{"formula": "InSb3Se3Te3", "sg": "No. 8", "xc": "PBE+D3(BJ)", "density [g/cm³]": 6.246, "mean distance to the nearest neighbour [Å]": 2.761, "lattice constant a [Å]": 14.67, "lattice constant b [Å]": 4.056, "lattice constant c [Å]": 9.862, "β of the conventional cell [°]": 94.67}
{"formula": "stishovite (SiO2)", "sg": "No. 136", "xc": "PBE0@PBE", "theoretical smallest direct gap [eV]": 7.905, "experiment": "optical gap = 8.75 eV (single crystal, 290 K, optical absorption threshold)"}
{"formula": "Mg2Mn9ZnO16", "sg": "C2", "xc": "r2SCAN", "net magnetic moment [μB per atom]": 0.2}
{"formula": "ε-Fe3N", "case": "(11-20) plane strained biaxially by +2%, remaining dimensions unchanged", "xc": "MACE-MPA-0 (machine-learned potential)", "energy relative to the unstrained cell [meV/atom]": 9.438, "mean in-plane stress, positive in tension [GPa]": 7.104}
{"formula": "GeSn5", "sg": "No. 156", "xc": "GFN1-xTB (tight binding)", "volume [Å³ per atom]": 32}
{"formula": "ordered Li4Si0.5Ge0.5O4", "sg": "No. 38", "case": "-1.6% [010] uniaxial strain", "xc": "PBEsol", "longest distance from Si to its first shell of neighbours [Å]": 1.665, "mean transverse strain [%]": 0.395}
{"formula": "ordered MoS1.5Te0.25Se0.25", "case": "ultrathin sheet", "xc": "HSE06", "theoretical smallest direct gap [eV]": 2.144}
{"formula": "LaB6", "sg": "No. 221", "case": "at 8 GPa", "xc": "PBEsol", "remark": "without LO-TO splitting", "highest zone-center phonon frequency [cm⁻¹]": 1368, "experiment": "LaB6 (Pm-3m) at ambient pressure: highest zone-centre phonon = 1258 cm⁻¹ (A1g, highest Raman-active mode, Raman scattering)"}